Cd(C4H3O2N2)Cl·H2O (P21/c): calculated and measured properties

Volume: calculated: r²SCAN+rVV10 11 Å³/atom | experiment: 11.52 Å³/atom (293 K, diffraction)